{"compound": "Li2PdSb", "space_group": "F-43m", "method": "SCAN", "formation enthalpy [eV/atom]": -0.73}
{"compound": "ordered AlP0.5As0.5", "space_group": "P3m1, #156", "method": "r2SCANh", "volume [Å^3/atom]": 21.5}
{"compound": "Ge2 Mo1 Si2 Ta1", "space_group": "Amm2, #38", "method": "GGA-PBEsol", "minimum optical phonon frequency ω_min at the Γ point (imaginary modes negative) [1/cm]": 129.4}
{"compound": "Hf1 Pt2 Si2", "space_group": "I4/mmm, #139", "system": "lattice parameters set to HfNi2Si2 values", "method": "r²SCAN", "minimum optical phonon frequency ω_min at the Γ point (imaginary modes negative) [1/cm]": -67.10}
{"compound": "Be1 P3 Sb1 Si2 Zn1", "space_group": "P1, #1", "method": "r²SCAN", "formation enthalpy [eV/atom]": -0.26}
{"compound": "TlSnBr3", "space_group": "R-3", "method": "MVS", "remark": "doubtful", "effective mass of electrons [m₀]": 0.77}
{"compound": "Br1 H1 I1 La1", "space_group": "R3m, #160", "system": "pressure: 0.5 GPa", "method": "r2SCAN+D3(BJ)", "volume [Å^3/atom]": 27.2}
{"compound": "Cd3 S1 Te3 Zn1", "space_group": "Pmm2, #25", "system": "+2% strain along the [001] axis, no transverse cell relaxation", "method": "r²SCAN", "remark": "without LO-TO splitting", "ω_max(Γ) [1/cm]": 248}
{"compound": "Mn4Pt4BiSb3", "space_group": "P-43m", "method": "GGA-PBEsol", "remark": "without LO-TO splitting", "ω_max(Γ) [1/cm]": 209}
{"compound": "wurtzite ZnTe", "space_group": "P63mc, #186", "system": "-0.75% axial strain in the [11-20] direction", "method": "GGA-PBEsol", "volume [Å^3/atom]": 27.9, "observed": "unstrained ZnTe (P63mc): volume = 27.59 Å³/atom (diffraction)"}
{"compound": "rutile-type SiO2", "method": "HSE06", "calculated Eg [eV]": 7.67, "observed": "optical gap = 8.75 eV (single crystal, 290 K, optical absorption threshold)"}
{"compound": "Ga7P3As2Sb2", "space_group": "R3m", "method": "HSE06", "formation enthalpy [eV/atom]": -0.37}
{"compound": "ordered Ga0.2In0.8As", "space_group": "Cm, #8", "method": "r²SCAN", "formation enthalpy [eV/atom]": -0.39}
{"compound": "Al6 Cu1 Ta1", "space_group": "P4/mmm, #123", "method": "EAM (force field)", "minimum optical phonon frequency ω_min at the Γ point (imaginary modes negative) [1/cm]": 89.71}
{"compound": "As1 O8 Sc2 Ta1", "space_group": "Cmmm, #65", "method": "r²SCAN", "ρ [g/cm^3]": 5.860, "mean nearest-neighbor separation [Å]": 1.906, "a [Å]": 6.513, "b [Å]": 6.753, "c lattice constant [Å]": 6.105, "average Sc-site bond length (6 nearest neighbors) [Å]": 2.091}
{"compound": "ZrNbGe2Sb2", "space_group": "P4mm", "method": "GGA-PBEsol", "bulk modulus B0 [GPa]": 122}
{"compound": "La4 Na2 O1 S11 Ta2", "space_group": "P1, #1", "system": "pressure: 1.5 GPa", "method": "r²SCAN", "minimum optical phonon frequency ω_min at the Γ point (imaginary modes negative) [1/cm]": 43.26, "mean electronic dielectric constant ε∞": 7.029, "orientationally averaged refractive index in the long-wavelength limit": 2.651}
{"compound": "Ca2 Y1 Zn3", "space_group": "P4/mmm, #123", "method": "revTPSS", "electronic DOS in a window of about ±0.2 eV centered on the Fermi energy [states/eV per atom]": 0.735}
{"compound": "Hf2VPt", "space_group": "P4/mmm", "method": "GGA-PBEsol", "calculated Eg [eV]": 0.00}
{"compound": "SrAu2SiS3Se", "space_group": "P1", "method": "PET-MAD-S 1.6 (machine-learned potential)", "bulk modulus B0 [GPa]": 28}
{"compound": "Ag2 In1 Ti1", "space_group": "Fm-3m, #225", "method": "SCAN", "formation enthalpy [eV/atom]": -0.05}
{"compound": "Hg4 Pb1 Se5", "space_group": "I-4m2, #119", "method": "PET-OMAD-S+D3(BJ) (machine-learned potential)", "volume [Å^3/atom]": 29.6}
{"compound": "Ge1 Hf2 O8 Si1", "space_group": "I-4m2, #119", "method": "GGA-PBEsol", "volume [Å^3/atom]": 11.2}
{"compound": "Cu1 Hf2 Sn1", "space_group": "P4/mmm, #123", "method": "SevenNet-l3i5 (machine-learned potential)", "C44 [GPa]": 62.39, "Voigt-Reuss-Hill Poisson ratio ν_VRH": 0.352, "polycrystalline longitudinal sound velocity [km/s]": 3.723, "isotropic aggregate VS [km/s]": 1.779, "elastic-constant Debye temperature TD [K]": 221.8}
{"compound": "Fe1 Ir2 Ta1", "space_group": "I-4m2, #119", "method": "MACE-MPA-0 (machine-learned potential)", "remark": "not the ground state; without LO-TO splitting", "ω_max(Γ) [1/cm]": 184}
{"compound": "TaIrSn", "space_group": "F-43m", "method": "PET-OMat-S (machine-learned potential)", "minimum optical phonon frequency ω_min at the Γ point (imaginary modes negative) [1/cm]": 155.3}
{"compound": "Ag1 Mg4 Rh1", "space_group": "P4/mmm, #123", "method": "PBEsol+DMFT", "maximum long-time d-shell magnetic moment in the paramagnetic phase [Bohr magnetons]": 0.039, "maximum short-time (τ = 0) d-shell moment [Bohr magnetons]": 0.932, "ratio of the quasiparticle effective mass to the band mass": 1.024}
{"compound": "As1 Lu3 S2", "space_group": "P-3m1, #164", "method": "r²SCAN", "electron-phonon resistivity at 300 K [μΩ·cm]": 26.2}
{"compound": "GeSi2", "space_group": "I41/amd", "system": "+0.8% biaxial strain in the (001) plane", "method": "GLLB-SC", "calculated Eg [eV]": 0.68}
{"compound": "Au1 Cs1 O2", "space_group": "C2/m, #12", "method": "GGA-PBEsol", "minimum optical phonon frequency ω_min at the Γ point (imaginary modes negative) [1/cm]": 48.85, "onset of the high-absorption region (α ≥ 10/μm) [eV]": 2.990, "R at 589 nm [%]": 18.45, "n at 589 nm": 2.505, "extinction coefficient κ (λ = 589 nm)": 0.026, "n at 193 nm": 1.800}
{"compound": "orthorhombic Cu3Ge", "system": "-1% axial strain in the [001] direction", "method": "r2SCAN+D3(BJ)-ATM", "volume [Å^3/atom]": 12.2}
{"compound": "Au3 Ba1 In1", "space_group": "I4mm, #107", "method": "HSE06", "formation enthalpy [eV/atom]": -0.51}